DFT results

When substitutional manganese on the titanium site in VTiSi₄ in C2 (substitution level 1/6) is calculated with GGA-PBEsol, the substitutional energy is 1.71 eV.
We ran GGA-PBEsol on the (100) Zr₂CN surface in P4/nmm (4.9 Å thick) and found that its surface energy γ is 3.38 J/m2.
We ran WC on HgZn4As3 in P4/mmm and found that its density of states within about 0.4 eV of the Fermi energy is 0.272 states/eV per atom.
We ran GGA-PBEsol on a neutral hafnium-on-zirconium antisite in a sheet of SnZrHfSe₆ (simulation box of 36 atoms) and found that its electron affinity is 5.66 eV.
We ran PET-OMat-S (machine-learned potential) on a neutral lanthanum-on-niobium antisite (site 2 of 2) in Nb₂YLaO₈ in C2 (relative to the pure elements, supercell of 24 atoms) and found that its E_f is 3.19 eV.
We ran vdW-DF-C09 on Mo substituting for W in NbWSSe3 in P3m1 (1 in 4) (remark: doubtful: it includes the strain energy of another functional's geometry) and found that its substitutional energy is -0.49 eV.
We ran r²SCAN on a neutral rhodium-on-boron antisite in Rh₃LaB₂ in P6/mmm (relative to the pure elements, supercell of 36 atoms) and found that its E_f is 1.83 eV.
We ran rev-vdW-DF2 on ZrSSe in P3m1 and found that its average volume per atom is 23.9 Å^3/atom.
We ran revPBE+D3(BJ) on the (112̄0) GaIn₄As₂Sb₃ surface in R3m (4.5 Å thick) (remark: doubtful: it includes the strain energy of another functional's geometry) and found that its surface energy γ is 0.51 J/m2.
We ran GGA-PBE on the (100) BiCuOTe surface in P4/nmm (6.1 Å thick) (remark: doubtful) and found that its WF is 3.63 eV.
When a neutral vacancy on the zinc sublattice in ZnK₄PAs in R3m (relative to the pure elements, supercell of 28 atoms) is calculated with SevenNet-l3i5 (machine-learned potential), the E_f is 1.23 eV.
When the (001) orthorhombic tantalum(V) nitride surface (5.1 Å thick) is calculated with GGA-PBEsol, the calculated E_gap is 0.73 eV.
We ran GGA-PBE on TiTaO4 in I-4m2 and found that its E_f is -2.82 eV atom⁻¹.
When substitutional aluminum on the indium site (next to 8 In, 2 Sr and 2 Zr) in In₆ZrSr in P4/mmm (16.7% Al doping) is calculated with GGA-PBE, the density of states within about 0.4 eV of the Fermi energy is 0.491 states/eV per atom.
We ran r²SCAN on GaAlAs2 in Pmn21 and found that its average volume per atom is 22.8 Å^3/atom.
When PbMgNa₂ in P6₃/mmc is calculated with GGA-PBE, the average volume per atom is 29.3 Å^3/atom. In experiments on PbMgNa2 (P63/mmc), the volume is 28.75 Å³/atom (293 K, diffraction).
When a (100) slab of Bi₂Se₃ (bismuth(III) selenide) in Pnma (17.5 Å thick) is calculated with HSE, the calculated E_gap is 1.46 eV. Experiment gives bulk Bi2Se3 (trigonal layered, R-3m) a band gap of 0.2 eV (optical measurement).
When Si substituting for Al (next to 6 Al, 2 Ni and 3 Pt) in PtNiAl3 in Cm (under -0.5% of biaxial strain in the (11-20) plane, 1 in 18) is calculated with GGA-PBEsol, the density of states within about 0.4 eV of the Fermi energy is 0.230 states/eV per atom.
When Sc₂Ge₄TaNbO₁₆ in C2 is calculated with GGA-PBEsol, the avg. distance from Nb to its 8 NNs is 2.111 Å and the avg. distance from Ta to its 8 NNs is 2.109 Å.
We ran HSE06@PBE on the (101̄0) wurtzite cadmium sulphide surface (14.6 Å thick) and found that its IP is 6.61 eV. In experiments on CdS (P63mc), the ionisation energy is 7.21 eV.
When Ge substituting for Ga in GaAlN2 in Pmc21 (1 in 8) is calculated with GGA-PBEsol (remark: doubtful: it includes the strain energy of another functional's geometry), the substitutional energy is 2.41 eV.
We ran r²SCAN on Ga₄As₃Sb in Pmm2 and found that its electron effective mass m* is 0.04 m₀.
We ran PBE+D3(BJ) on ZrHfCl₈ in P2 and found that its enthalpy of mixing ΔH_mix from the P2/c end members HfCl₄ and ZrCl₄ is -0.109 meV atom⁻¹.
We ran GGA-PBEsol on PtCoGeSi in Pmn2₁ and found that its average volume per atom is 13.9 Å^3/atom.